DFT results

With PBEsol, we obtain for SnSSe in Cc a calculated energy band gap of 1.3 eV. In experiments on SnSSe (alloy, P-3m1), the band gap is 1.59 eV (nanostructure, diffuse reflectance).